| Formula | Symmetry | Case | Method | Remark | Result | experiment |
|---|---|---|---|---|---|---|
| ordered SnS0.4Te0.6 | Cm | - | SevenNet-0 (machine-learned potential) | without LO-TO splitting | ω_max(Γ) 197 1/cm | - |
| ordered In0.5GaAl0.5O3 | R-3 | +0.75% biaxial strain in the (0001) plane | DD-RSH-CAM | - | calculated lowest direct band-gap energy E_dir 5.967 eV | - |
| BaCaAg2Sn2 | Imm2 | - | r2SCAN+SOC | - | electronic density of states near the Fermi level (within about 0.2 eV) 0.272 states/eV per atom | - |
| AlB3As4 | R3m | at 4 GPa | MACE-MPA-0 (machine-learned potential) | - | average volume per atom 15.3 Å^3/atom | - |
| ordered TaSi1.5Ge0.5C2 | I-4m2 | - | PET-OMat-S (machine-learned potential) | without LO-TO splitting | ω_max(Γ) 733 1/cm | - |
| Sr4OSe3 | R-3m | - | r2SCAN | - | orientationally averaged effective hole mass (harmonic average) 0.526 m0 | - |
| Sc2InYN4 | Cmmm | - | LDA | - | calculated lowest direct band-gap energy E_dir 0.676 eV | - |
| delafossite copper indium oxide | R-3m | +1.2% shear strain between [0001] and [1-100] | PBE0 | without LO-TO splitting | ω_max(Γ) 678 1/cm | unstrained CuInO2 (3-layer polytype, R-3m): highest zone-centre phonon = 678 cm⁻¹ (powder, Raman) |
| Al3Ga4Sb7 | R3m | - | TM | doubtful: it includes the strain energy of another functional's geometry | formation energy -0.06 eV/atom | - |
| ZnCa2NSb | P4/mmm | - | HSE12 | - | calculated band gap 0.00 eV | - |
| KZnSb | P63/mmc | - | HSE06 | - | lattice constant a 4.548 Å; density ρ 3.936 g/cc; average distance from each atom to its closest neighbor 2.997 Å | a = 4.54, c = 10.5 Å (diffraction) |
| ZnPSe2S | P-1 | - | r2SCAN+D3(BJ) | - | electron effective mass 0.24 m0 | - |